Task: estimate the DFT-PBE result for TaCo<sub>3</sub> (R-3m, #166) (under uniaxial strain of +4.5% in the [0001] direction).
Answer: avg. transverse strain ε<sub>T</sub> -0.935 %

Q: What does r2SCAN+rVV10 give for BAs (boron arsenide) (P6<sub>3</sub>/mmc, #194) (-0.5% (0001) biaxial strain) (remark: without LO-TO splitting)?
A: The ω<sub>max</sub>(Γ) is 855 1/cm.
Measurements on unstrained BAs (zinc blende, F-43m) find a highest zone-centre phonon of 698 cm⁻¹ (single crystal, 294 K, Raman spectroscopy).

Q: What does optB86b-vdW give for GaInAsSb (R3m)?
A: The volume per atom is 29 Å³ per atom.

Task: estimate the PBE+D3 result for Mg<sub>5</sub>CdO<sub>6</sub> (C2/m, #12) (+1.5% (001) biaxial strain).
Answer: theoretical min. direct gap 2.843 eV